According to r2SCAN, monoclinic Y(OH)2F [P21/m] has a Vzz(Y) of 3.23 ×10²¹ V/m², a (Vxx − Vyy)/Vzz at the Y site of 0.70, a Vzz(F) of -2.93 ×10²¹ V/m² and a (Vxx − Vyy)/Vzz at the F site of 0.47.
According to r2SCAN, monoclinic Pd4GaBi5 [C2/m] has a ρλ product along the least favorable axis of 37.0 ×10⁻¹⁶ Ω m².
According to r2SCAN+rVV10, C8H24Cl2CuN4O8 [P-1] has an elastic constant C45 of 0.1 GPa, an elastic constant C46 of -2.1 GPa and an elastic constant C56 of 3.0 GPa.
At the r2SCAN level, ZrNiCuGa [F-43m] shows a shear elastic modulus of 46.0 GPa, an elastic modulus (E) of 126 GPa, a transverse contraction ratio of 0.37, a ρ of 8.22 g/cm³, a bulk modulus of elasticity of 156 GPa and an elastic anisotropy (universal index) of 0.72.
According to r2SCAN+rVV10, orthorhombic BaAuScTe3 [Pnma] has an average QTAIM atomic volume of Ba of 27.4 Å3, an average QTAIM atomic volume of Au of 23.8 Å3, an average QTAIM atomic volume of Sc of 11.9 Å3 and an average QTAIM atomic volume of Te of 39.7 Å3.
According to r2SCAN+rVV10 shifted to the HSE06 gap, rhombohedral NbSeCl [R3m] has a RI at 589 nm (polarization ⊥ c) of 4.52 and a real part of the refractive index for E ∥ c at 589 nm of 2.97.
At the r2SCAN+rVV10 shifted to the HSE06 gap level, monoclinic KAuBrCl2 [C2/m] shows a 589 nm refractive index for polarization 12° off the c-axis of 2.30, a refractive index at 589 nm for light polarized at 12° to a of 2.00 and a refractive index along the b axis at 589 nm of 4.22.
At the r2SCAN level, tetragonal Sr2Cu4AuSb3 [P-4m2] shows a ρλ product along the least favorable axis of 60.1 ×10⁻¹⁶ Ω m².
At the r2SCAN+rVV10 level, rhombohedral BaSrNiRh [R3m] shows an interband ε2 at 3 eV of 10 and an interband ε2 at 5 eV of 3.4.
At the r2SCAN level, Pd6CuSn [P4/mmm] shows a bulk modulus B0 of 172 GPa.
At the r2SCAN+rVV10 level, tetragonal La2YBi2 [P4/mbm] shows a Bader partial charge averaged over La sites of 1.24 e, a Bader partial charge averaged over Y sites of 0.94 e and a Bader partial charge averaged over Bi sites of -1.71 e.
According to r2SCAN, tetragonal TiGa3 [I4/mmm] has a ρλ product along the least favorable axis of 31.8 ×10⁻¹⁶ Ω m².
Experimentally, Ba2CdTeO6 (I4/m) has a band gap of 3.3 eV (powder, diffuse reflectance). According to HSE06, rhombohedral Ba2CdTeO6 [R-3] has a computed smallest direct gap of 2.92 eV, a computed band gap including spin-orbit coupling of 2.92 eV and a computed smallest same-k valence-to-conduction gap with SOC of 2.92 eV.
According to r2SCAN, rhombohedral Ta12W [R-3m] has a reflectivity for light of wavelength 450 nm of 56 %, a reflectivity for light of wavelength 550 nm of 60 %, a reflectivity for light of wavelength 633 nm of 62 % and a reflectivity for light of wavelength 650 nm of 62 %.
According to r2SCAN, orthorhombic Sc2ZrNiAu2Al3 [Amm2] has a magnitude of the Zr quadrupole coupling constant of 10.5 MHz, a highest nuclear quadrupole resonance frequency of zirconium of 2.78 MHz, a Vzz(Ni) of -1.81 ×10²¹ V/m², a (Vxx − Vyy)/Vzz at the Ni site of 0.48, a magnitude of the Ni quadrupole coupling constant of 7.07 MHz and a highest nuclear quadrupole resonance frequency of nickel of 3.67 MHz.
According to r2SCAN, cubic tricopper silicide [Pm-3m] has a DOS at EF of 0.27 per eV per atom.
According to r2SCAN+rVV10, trigonal KLiTcCl6 [P-31c] has an energy above the ground-state hull of 40 meV per atom, a cohesive energy (E_coh) of 3.49 eV per atom and a ρ of 2.51 g/cm³.
At the r2SCAN level, Sr2Pt4Ge3Si [P-4m2] shows an interband ε2 at 0.5 eV of 43, an interband ε2 at 0.75 eV of 44, an interband ε2 at 1 eV of 41, an interband ε2 at 1.25 eV of 26, an interband ε2 at 1.5 eV of 24 and an interband ε2 at 2 eV of 12.
At the r2SCAN level, tetragonal BaAg2Sn2 [P4/nmm] shows a reflectance dip wavelength of 520 nm and a R_min at the reflectivity dip of 35 %.
According to r2SCAN+rVV10, Tl2AgPSe4 [I-4] has an electron band mass of 0.61 m₀.
At the r2SCAN level, Sr3Al2HfO9 [P-3m1] shows a bulk modulus B0 of 164 GPa.
At the r2SCAN level, perovskite yttrium orthoscandate shows an elastic constant C11 of 351 GPa, an elastic constant C12 of 125 GPa, an elastic constant C13 of 127 GPa, an elastic constant C22 of 238 GPa, an elastic constant C23 of 116 GPa and an elastic constant C33 of 303 GPa.
At the r2SCAN level, tetragonal Mg2AgIn [P4/mmm] shows a Bader partial charge averaged over Mg sites of 1.51 e, a Bader partial charge averaged over Ag sites of -1.48 e and a Bader partial charge averaged over In sites of -1.54 e.
According to r2SCAN+rVV10 shifted to the HSE06 gap, monoclinic C4N5S3Cl3 [P21/m] has a computed E_onset − Eg of 0.13 eV, a photon energy at which the direct absorption coefficient reaches 10 μm⁻¹ of 2.49 eV, a 589 nm absorption coefficient due to k-conserving transitions of 0.00 per μm and a limiting efficiency of a 0.5-micrometre-thick solar cell based on the direct absorption spectrum of 13.3 %.